## SrCaCu4S4 [P-3m1]
DFT (r2SCAN) results
volume: 18 Å3/atom

## monoclinic TaLuO4 [P21]
DFT (r2SCAN) results
volume: 11 Å3/atom
expt.: TaLuO4 (P2/c): volume 11.92 Å³/atom (diffraction)

## tetragonal TlLi2Br2Cl [P-4m2]
DFT (r2SCAN) results
volume: 26 Å3/atom

## monoclinic NH3SO2 [C2]
r2SCAN+D4 results
volume: 10 Å3/atom

## trigonal Eu2AsH2 [P-3m1]
DFT (r2SCAN) results
volume: 20 Å3/atom

## TlAl2TeBr5 [Pm]
HSEsol results
volume: 35 Å3/atom

## Cs2U3Ge2O13 [R-3m]
r2SCAN+U results
volume: 18 Å3/atom

## LiTaN2 [Fd-3m]
DFT (r2SCAN) results
volume: 10 Å3/atom

## orthorhombic U4K3O13 [Cmcm]
r2SCAN+U results
volume: 15 Å3/atom

## monoclinic CuZnO5P [C2/m]
DFT (r2SCAN) results
volume: 12 Å3/atom

## tetragonal MgTl2Br4 [I4/mmm]
r2SCAN+rVV10 results
volume: 32 Å3/atom

## NaBa2O2Br [Imm2]
r2SCAN+rVV10 results
volume: 25 Å3/atom

## orthorhombic W2BaKO3N3 [Cmc21]
DFT (r2SCAN) results
volume: 14 Å3/atom

## orthorhombic RhPSe [Pca21]
DFT (r2SCAN) results
volume: 17 Å3/atom

## orthorhombic BiLiO2 [Ibam]
DFT-PBE results
volume: 15 Å3/atom
expt.: volume 14.51 Å³/atom (diffraction)

## orthorhombic CrTbB4 [Cmmm]
DFT-PBE results
volume: 10 Å3/atom

## monoclinic Sr2BN5 [P2/m]
DFT (r2SCAN) results
volume: 17 Å3/atom

## CsCd4As3 [P4/mmm]
DFT (r2SCAN) results
volume: 28 Å3/atom
expt.: volume 27.29 Å³/atom (200 K, diffraction)

## MnHg2Tl2 [C2/m]
DFT (r2SCAN) results
volume: 25 Å3/atom

## orthorhombic Ag5SbS4Cl2 [Amm2]
r2SCAN+rVV10 results
volume: 22 Å3/atom

## hexagonal TaPbO4 [P63/mmc]
r2SCAN+rVV10 results
volume: 12 Å3/atom

## orthorhombic Au2Cs2ICl5 [Pmm2]
DFT (r2SCAN) results
volume: 33 Å3/atom

## cubic MoWBaKO6 [F-43m]
r2SCAN+U results
volume: 13 Å3/atom

## tetragonal CrTiSi [P4/nmm]
DFT (r2SCAN) results
volume: 14 Å3/atom

## orthorhombic Pd3Fe11Li2N4 [Pmmm]
DFT (r2SCAN) results
volume: 11 Å3/atom

## orthorhombic FeCo2S4 [Imma]
DFT (r2SCAN) results
volume: 16 Å3/atom

## NaCl-type ZrSe, NSP calculation
DFT-PBE results
volume: 21 Å3/atom

## tetragonal MoAuF8 [I-4m2]
r2SCAN+U results
volume: 15 Å3/atom

## Co(HF2)3 [C2/m]
r2SCAN+U results
volume: 9 Å3/atom

## monoclinic HfLi2O3 [C2/c]
hybrid DFT (HSE06) results
volume: 10 Å3/atom

## LaPtAs [P-6m2]
DFT (r2SCAN) results
volume: 23 Å3/atom

## NaCrPO4 [I-4]
r2SCAN+U+rVV10 results
volume: 13 Å3/atom